Within Boltzmann equation in the hybrid HSE06, with O's mass set to 64, LaCoPO (lanthanum cobalt oxyphosphide) (P4/nmm, no. 129) (temperature: 300, mass of: O, mass: 64.0) is found to have an average fractional linewidth Γ/ω at T = 300 K from the HSE06 phonon BTE with a fictitious mass for one atomic species of 0.58 %, a relative coherence contribution to the lattice thermal conductivity at 300 K (BTE, HSE06, mass of one element modified) of 0.62 %, a HSE06-BTE ratio of four-phonon to total scattering for heat-conducting modes at T = 300 K, with the mass of one atomic species altered of 8.0 % and a phonon mean free path at 50% cumulative lattice thermal conductivity at 300 K (BTE, HSE06, one element's mass changed) of 34.1 nm. Within r2SCAN, Hf₃ZrO (P1̄, no. 2) is found to have a K0 of 140 GPa. The (101) surface plane of inverse spinel magnesium orthostannate (Imma, no. 74) was studied in r2SCAN+rVV10, where its surface energy per unit area equals 1.72 J m-2. Within r2SCAN+rVV10, In₃Te₄ (R3̄m, no. 166) is found to have a K0 of 34 GPa. Sn₃S₂Br₂ (C2/m, no. 12) was studied in optB86b-vdW, where its cell volume per atom equals 28.4 A^3/atom. GaSe (gallium(II) selenide) (P6̄m2, no. 187) was studied in Boltzmann equation in r2SCAN+rVV10, where its coherence fraction κC/(κP + κC) at 300 K from r2SCAN BTE calculations equals 0.25 %, its ratio of maximum to minimum directional lattice thermal conductivity at 300 K from the Boltzmann transport equation with the r2SCAN functional equals 15.37, its smallest principal value of the lattice thermal conductivity tensor at 300 K from the Boltzmann transport equation with r²SCAN equals 1.69 W m-1 K-1, its r2SCAN Boltzmann-equation mean phonon linewidth relative to frequency at 300 K equals 0.70 % and its direction-averaged lattice thermal conductivity κL at 300 K from dispersion-corrected r2SCAN equals 17.9 W m-1 K-1. As measured, it has a thermal conductivity of 2 W/(m K) (single crystal, along c, 300 K, read from curves of Guseinov & Rasulov 1966). Sr₃In₄Pb (Cmcm, no. 63) was studied in r2SCAN, where its formation energy from the elements equals -0.63 eV per atom. Within r2SCAN, CdGaPS (P3m1, no. 156) is found to have an electronic contribution to the dielectric constant from r2SCAN of 7.35. Sr₃YIr₈ (R3m, no. 160) was studied in r2SCAN, where its width of the energy window where the principal components of Re ε differ in sign equals 0.00 eV, its chroma equals 6, its color coordinate L* equals 88, its CIELAB red–green component equals -2, its CIE b* equals 6 and its lowest of the three principal plasma energies equals 2.82 eV. Within r2SCAN+rVV10, the (103) surface plane of Cu₃InTe₄ (P4̄m2, no. 115) is found to have a surface energy per unit area of 0.47 J m-2. Sr₂Sn₃O₈ (C2/m, no. 12) (temperature: 300) was studied in HSE06, where its lattice thermal conductivity along the c axis at 300 K (BTE, HSE06) equals 11.20 W m-1 K-1. Tb₅Ga₂Bi₂ (Cmce, no. 64) was studied in PBEsol (remark: 4f moments left out), where its net magnetic moment μ equals 0.00 μB per atom. Within r2SCAN with the coupling to phonons, Ti2Mo2C3 (C2/m) is found to have a γ (r2SCAN, with SOC correction if any) of 7.61 mJ/(mol K²). Within derived from AMSET without the carriers' screening of phonons (r2SCAN's bands fitted to HSE06's, with spin-orbit coupling), and from the phonons' Boltzmann equation (r2SCAN), Cu₂Al₂TeSe₃ (C2, no. 5) is found to have an n-type zT_max at 900 K with κ_lat extrapolated from 300 K of 0.379. ZnTeO₄ (P2/c, no. 13) was studied in G0W0 with spin-orbit coupling, where its theoretical bandgap energy equals 3.17 eV. AlS (aluminum monosulfide) (P6₃/mmc, no. 194) (temperature: 300, carriers: holes, doping: 19) was studied in strained cells' stresses (r2SCAN+rVV10), where its longitudinal elastic modulus (AMSET input) equals 63 GPa. Cd₄TeS₃ (Pmn2₁, no. 31) was studied in r2SCAN+rVV10, where its net magnetic moment μ equals 0.00 μB per atom. Within r2SCAN+DMFT at 600 K with a fixed double counting, paramagnetic, with an assumed rate for phonons, Mo6Fe6C (Fd-3m) is found to have a DMFT resistivity at 600 K of 67 uOhm cm and a S (DMFT, 600 K) of -0.5 μV/K. half-Heusler ZrIrAs was studied in r2SCAN, where its K0 equals 170 GPa. c-boron phosphide was studied in HSE06, where its theoretical lowest direct bandgap equals 4.35 eV. In the lab, BP (F-43m) shows a smallest direct gap of 4.25 eV (film, photo- and electroreflectance). The (101) surface of BiPS4 (Ibca) was studied in r2SCAN+rVV10, where its surface energy per unit area equals 0.24 J m-2. The (011) surface plane of AgZnInSe₃ (C222₁, no. 20) was studied in r2SCAN+rVV10, where its surface energy per unit area equals 0.47 J m-2. Within PBEsol, the (113) surface plane of ZrMo₇ (P4/mmm, no. 123) is found to have a workfunction of 4.23 eV. cubic antiperovskite Ca₃BiN was studied in r2SCAN, where its r2SCAN phonon thermal conductivity in the a direction at 300 K from Boltzmann transport theory equals 5.12 W m-1 K-1, its r2SCAN lattice thermal conductivity κL in the b direction at 300 K from the phonon Boltzmann equation equals 5.12 W m-1 K-1, its c-axis κ_lat at 300 K from first-principles Boltzmann transport (r²SCAN) equals 5.12 W m-1 K-1, its thermal-conductivity-weighted median phonon mean free path at 300 K from r2SCAN BTE calculations equals 9.2 nm, its mean κ_lat at 300 K with no phonon–isotope scattering (r2SCAN phonon BTE) equals 5.18 W m-1 K-1 and its four-phonon scattering fraction for heat-carrying modes at 300 K from the Boltzmann transport equation with r2SCAN equals 7.8 %.